At the r²SCAN+U level, Ba2LaFeO6 in Fm-3m, No. 225 shows a V/N of 15 A^3/atom.
At the r2SCAN meta-GGA level, InNb2O6 in P42/mnm, No. 136 shows an incompressibility of 223 GPa.
At the r2SCAN meta-GGA level, Ba4PbBi2SnO12 in R-3 shows a ρ of 7.81 g/cm3, an E_coh per atom of 4.72 eV atom⁻¹ and an electronic DOS g(EF) of 0.105 per eV per atom.
According to r2SCAN meta-GGA, B2 CoGa in Pm-3m, No. 221 has a formation energy per atom of -0.2 eV atom⁻¹. In the lab, CoGa (Pm-3m) shows a formation enthalpy of -0.37 eV/atom (B2).
At the rev-vdW-DF2 level, LiCu2Bi8As in P3m1, No. 156 shows a V/N of 29 A^3/atom.
At the r2SCAN meta-GGA level, Fe7Ga5Al19 in Pm, No. 6 shows an aa component of the lattice thermal conductivity tensor at 300 K (BTE with r2SCAN force constants) of 1.27 W m⁻¹ K⁻¹, a b-axis lattice thermal conductivity at 300 K from the Boltzmann transport equation with r2SCAN of 1.28 W m⁻¹ K⁻¹, a lattice thermal conductivity κL in the c direction at 300 K from the phonon BTE with the r2SCAN functional of 1.28 W m⁻¹ K⁻¹, a phonon mean free path at 50% cumulative lattice thermal conductivity at 300 K (BTE, r2SCAN) of 1.5 nm, an average LTC at 300 K excluding isotope scattering, from r2SCAN Boltzmann transport calculations of 1.28 W m⁻¹ K⁻¹ and a proportion of heat-carrying phonon scattering due to four-phonon interactions in an r2SCAN BTE calculation at 300 K of 16.4 %.
At the r2SCAN meta-GGA level, PbPdO2 (lead palladium oxide) in Imma, No. 74 shows a formation energy per atom of -0.9 eV atom⁻¹.
According to r2SCAN meta-GGA, Ni2In-type MnCoSi has a V/N of 12 A^3/atom. As measured, MnCoSi (Pnma) has a volume of 12.27 Å³/atom (diffraction).
At the Boltzmann equation in PET-MAD, on a structure that the potential relaxed and DFT didn't level, KGaAl2SnP4 in P3m1, No. 156 (temperature: 300) shows a directionally averaged lattice contribution to the thermal conductivity at 300 K (MLFF + BTE) of 10.68 W m⁻¹ K⁻¹, a MLIP-BTE lattice thermal conductivity κL in the best-conducting direction at 300 K of 14.69 W m⁻¹ K⁻¹, a min. principal κL (300 K, BTE, MLIP) of 2.67 W m⁻¹ K⁻¹, an anisotropy factor κ_lat(max)/κ_lat(min) at T = 300 K from the BTE with MLIP force constants of 5.51, an orientation-averaged phonon thermal conductivity at 300 K excluding phonon-isotope scattering (BTE with MLIP force constants) of 11.08 W m⁻¹ K⁻¹ and an average phonon linewidth as a percentage of frequency at 300 K from a BTE calculation with a machine learning potential (MLP) of 0.67 %.
At the HSE06 hybrid DFT level, CdBe5Se6 in P-4m2, No. 115 shows a net magnetization of 0.0 μB/atom.
At the r2SCAN meta-GGA level, a MnFe3Ga(011) slab in P21/m, No. 11 shows an electron work function of 4.0 eV.
At the r²SCAN+rVV10 level, an Ag2Mg5Cd3I18(-111) slab in P1, No. 1 shows an E_surf of 0.2 J/m².
According to r²SCAN+U, Rb3MoO4 in Pnma, No. 62 has a formation energy per atom of -2.0 eV atom⁻¹.
At the r2SCAN meta-GGA level, LaAuGe in P63mc, No. 186 shows a ρ of 9.46 g/cm3, a formation energy ΔEcp relative to the most competing phases of -44 meV/atom, an E_coh per atom of 4.72 eV atom⁻¹ and an electronic DOS g(EF) of 0.19 per eV per atom.
According to r2SCAN meta-GGA, AlVO4 (aluminum orthovanadate) in C2/m, No. 12 has a rigidity modulus of 87 GPa and a Young's modulus E of 225 GPa.
According to r2SCAN meta-GGA, a Ti2ReB2(301) slab in P4/mbm, No. 127 has an E_surf of 3.6 J/m².